First-principles data

We ran PBE+D3(BJ) on ordered Hg₀.₂₅Cd₀.₇₅S (P3m1, No. 156) (fixed HgZn₃S₄ cell) and found that its mean electron mass is 0.11 electron masses. We ran HSEsol on VSeO5 (Pnma) (on the lattice of SnSeO5) and found that its net moment is 0.14 μB per atom. When ScIn₂GaO₆ (R3, No. 146) is calculated with PBE (remark: doubtful), the hole mass (harmonic mean over directions) is 1.746 m_e. We ran PBE on PbSnSTe (P4/mmm, No. 123) (pressurized to 1 GPa) and found that its volume is 30.0 Å³ per atom. When In₃GaTe₂Se₂ (P3m1, No. 156) (biaxial ε∥ = -0.5%, (0001) plane) is calculated with PET-OMAD-S+D3(BJ) (machine-learned potential), the volume is 28.7 Å³ per atom. When PbSiGe6 (Amm2) (-1.6% uniaxial strain along [010]) is calculated with PBE, the longest distance from Si to its first shell of neighbours is 2.525 Å and the mean transverse strain is 0.346 %. When ordered W₀.₂₅Mo₀.₇₅O₃ (Pm, No. 6) is calculated with LDA, the hole mass (harmonic mean over directions) is 1.734 m_e. We ran PET-MAD-S 1.6 (machine-learned potential) on C15 NbCo₂ (Fd3̄m, No. 227) (biaxial ε∥ = +2%, (001) plane) and found that its volume is 12.6 Å³ per atom. Experiment gives unstrained NbCo2 (Fd-3m) a volume of 12.95 Å³/atom (diffraction).